Computed values

According to HSE06 hybrid DFT, chlorine at the phosphorus position (ClP) (site 1 of 3) in alpha-Zn3P2 [P42/nmc, No. 137] (1 in 16) has a calculated widest gap near the Fermi level of 0.804 eV and a calculated gap between filled and empty levels of 0.000 eV. Experiment gives undoped Zn3P2 (P42/nmc) a band gap of 1.5 eV. According to r²SCAN+D4, MgCd3Te4 [Amm2, No. 38] has a calculated widest gap near the Fermi level of 1.521 eV and a calculated gap between filled and empty levels of 1.521 eV. According to GLLB-SC, Ga3AlAs4 [P3m1, No. 156] has a calculated widest gap near the Fermi level of 1.205 eV and a calculated gap between filled and empty levels of 1.205 eV. Measurements on Ga0.75Al0.25As (alloy, F-43m) find a band gap of 1.81 eV (film, 300 K, direct, reflectivity). According to DFT (PBEsol), molybdenum at the silicon position (MoSi) in monoclinic Cu2SiS3 (1 in 6) has a calculated widest gap near the Fermi level of 0.240 eV and a calculated gap between filled and empty levels of 0.240 eV. In experiments on undoped Cu2SiS3 (Cc), the band gap is 2.56 eV (powder).